First-principles data

According to LDA, LiIO3 in P63 (+2% uniaxial strain along [0001]) has a computed smallest direct gap of 2.962 eV. Experimentally, unstrained Zn2SiO4 (willemite, R-3) has a band gap of 5.4 eV. At the DD-r²SCANH level, modified spinel zinc orthosilicate (+3% biaxial strain in the (001) plane) shows a computed smallest direct gap of 5.427 eV. At the WC level, Ag2HfSO6 in Fm-3m (at 10 GPa) shows a computed smallest direct gap of 2.638 eV. In the lab, GeCu2O4 (I41/amd) shows an ordered moment of 0.89 μB (for Cu, roughly, at 2 K, by neutron diffraction, on a powder). According to HSE06, GeCu2O4 in C2/c (-1% biaxial strain in the (110) plane) has a computed smallest direct gap of 3.877 eV and a largest spin moment on one atom of 0.739 μB. According to HSE06, ordered Cd0.8Zn0.2S in I-4m2 has a computed smallest direct gap of 2.332 eV. At the HSE03 level, YGe2TaO8 in I-4m2 shows a computed smallest direct gap of 5.198 eV. At the LDA level, V4Co5P5 in I-4 shows a computed smallest direct gap of 0.645 eV. According to LDA, K2O5Zr2 in C2/m (on the lattice of K2Ti2O5) has a computed smallest direct gap of 3.818 eV.